Task: estimate the revPBE result for the (110) face of face-centered cubic Ir (thickness t = 5.5 Å).
Answer: theoretical energy band gap 0.00 eV
When bulk Ir (Fm-3m) is measured, the band gap is 0 eV (a metal, no gap).

Q: What does WC give for the (110) face of c-BP (thickness t = 11.3 Å) (remark: doubtful: it includes the strain energy of another functional's geometry)?
A: The E_surf is 2.20 J/m2.